Calculated properties

- trigonal S2Se2Te2W3 in P3m1, trigonal, under 1.5 GPa: evGW@r²SCAN calculated electronic band gap 1.00 eV
- tetragonal GdPd2Si2 (gadolinium palladium silicide) in I4/mmm, tetragonal, -1.5% uniaxial deformation along [001]: HSE03 calculated electronic band gap 0.00 eV
- orthorhombic ordered Ba0.25Sr0.75O in Cmmm, orthorhombic: mBEEF calculated electronic band gap 3.49 eV
- tetragonal intermetallic TiNb2Mn3 in P4/mmm, tetragonal, +2.4% uniaxial deformation along [001]: DFT (r2SCAN) calculated electronic band gap 0.00 eV
- tetragonal intermetallic HfIr5Sn4 in P4/mmm, tetragonal, keeping the HfIr5Al4 lattice: LAK calculated electronic band gap 0.00 eV
- tetragonal O2Si in I41/amd, tetragonal: hybrid DFT (HSE06) calculated electronic band gap 8.47 eV; vs lab value: O2Si (quartz, P3121): band gap = 9.0 eV (approximate)
- K2MnFeC6N6 in Fm-3m: hybrid DFT (HSE06) calculated electronic band gap 4.52 eV
- tetragonal intermetallic LaZnGa3 in I-4m2, tetragonal, shear strain of +5.4% between the [100] and [001] directions: AM05 calculated electronic band gap 0.00 eV
- SrAg2GeS2Se2 in P1: GW (G0W0@HSE06) calculated electronic band gap 1.36 eV
- Pb2SnSTe2 in I4/mmm, at 4.5 GPa: HLE17 calculated electronic band gap 0.59 eV
- trigonal Ca2MnI6 (calcium manganese iodide) in P-31m, trigonal, under 2 GPa: evGW0@r²SCAN calculated electronic band gap 4.72 eV
- TmMn2Ge2 in I4/mmm, +3% biaxial strain in the (110) plane, other dimensions held: HSE03 calculated electronic band gap 0.00 eV
- orthorhombic CdCu2GeTe4 in Ama2, orthorhombic: hybrid DFT (HSE06) calculated electronic band gap 0.38 eV
- trigonal Na2SrSe2 (sodium strontium selenide) in P-3m1, trigonal, under biaxial strain of +2% in the (11-20) plane, other dimensions fixed: DFT (r2SCAN) calculated electronic band gap 2.87 eV
- Y3GaAl3P7 in R3m: hybrid DFT (HSE06) calculated electronic band gap 2.01 eV
- monoclinic C5H13Cl3N2Zn in P21, monoclinic, under 6 GPa: HSE06+D3 calculated electronic band gap 7.04 eV
- tetragonal Ti5CoSi2 (titanium cobalt silicide) in P-4m2, tetragonal: DFT (r2SCAN) calculated electronic band gap 0.00 eV
- PdAs2O6 in P-31m, +1% biaxial strain in the (10-10) plane: optB88-vdW calculated electronic band gap 0.00 eV
- Sr3PbH2 in Cmcm: HISS calculated electronic band gap 0.63 eV
- tetragonal Ta2Ir5RuGe4 (tantalum iridium ruthenium germanide) in I4/mmm, tetragonal, biaxially strained by +2.4% in the (001) plane: r²SCAN+SOC calculated electronic band gap 0.00 eV
- monoclinic NaTi2PbO6 (sodium titanium lead oxide) in C2/c, monoclinic: DFT-PBEsol calculated electronic band gap 0.00 eV
- monoclinic Ba2CaLi4P4Sr in C2/m, monoclinic: N12-SX calculated electronic band gap 1.52 eV
- orthorhombic O6Si2Sn in C222, orthorhombic, biaxially strained by -2.4% in the (001) plane: DFT (r2SCAN) calculated electronic band gap 3.90 eV
- rhombohedral Ge4SSe2Te in R3m, rhombohedral: PBE0 calculated electronic band gap 1.09 eV
- Cs2RbSbF6 in Fm-3m: hybrid DFT (HSE06) calculated electronic band gap 5.16 eV
- rock-salt GaN, biaxially strained by -1.5% in the (110) plane: DD-RSH-CAM calculated electronic band gap 2.49 eV; vs lab value: unstrained GaN (P63mc): band gap = 3.34 eV
- rhombohedral ZnMoF6 (zinc molybdenum fluoride) in R-3, rhombohedral: MS-B86bl calculated electronic band gap 0.63 eV
- rhombohedral As4In7PSb2 in R3m, rhombohedral, biaxially strained by +1.5% in the (10-10) plane: hybrid DFT (HSE06) calculated electronic band gap 0.00 eV
- rhombohedral intermetallic PtAg3Ga4 in R3, rhombohedral: hybrid DFT (HSE06) calculated electronic band gap 0.00 eV
- Ta3Pt5 in Cmmm: hybrid DFT (HSE06) calculated electronic band gap 0.00 eV
- orthorhombic WAlO4 (tungsten aluminum oxide) in Cmmm, orthorhombic, +1.5% strain along [010], no Poisson relaxation: hybrid DFT (HSE06) calculated electronic band gap 0.00 eV
- tetragonal intermetallic Ba4Mg3Al in P4/mmm, tetragonal: hybrid DFT (HSE06) calculated electronic band gap 0.00 eV